Compound & Symmetry & Case & experimental value & Theory & Volume [Å³/atom] \\
\hline
Sc2Ni2SnTe & R3m & - & - & DFT (PBEsol) & 18.5 \\
ordered Hf0.25Zr0.75O2 & P-42m & - & - & DFT (PBE) & 11.5 \\
Janus SnSSe & - & - & - & PET-MAD-S 1.6+D3(BJ) (machine-learned potential) & 24.4 \\
ordered PbZr0.5Ti0.5O3 & Pmm2 & - & - & PET-OMAD-S+D3(BJ) (machine-learned potential) & 13.2 \\
Ge7S2Se5 & R-3m & - & - & DFT (PBE) & 21.9 \\
Nd2O2Se & P-3m1 & - & volume = 19.12 Å³/atom (diffraction) & PET-OMat-S (machine-learned potential) & 19.7 \\
Al4B4Sb5As3 & P3m1 & - & - & DFT-LDA & 21.0 \\
Hg2CuTi-type CoTi2Si & - & +2% biaxial strain in the (001) plane & - & DFT-LDA & 13.0 \\
Co4WNb & F-43m & +1.5% uniaxial strain along [001] & - & MACE-MPA-0 (machine-learned potential) & 12.4 \\
Cu12Sn3Sb & Pmm2 & -1.5% biaxial strain in the (001) plane & - & r2SCAN meta-GGA & 14.0 \\
perovskite MgCNi3 & - & -2.4% biaxial strain in the (001) plane & - & DFT (PBEsol) & 10.4 \\
Ti3MoSi8 & C222 & -0.5% biaxial strain in the (001) plane & - & CHGNet 0.3.0 (machine-learned potential) & 13.9 \\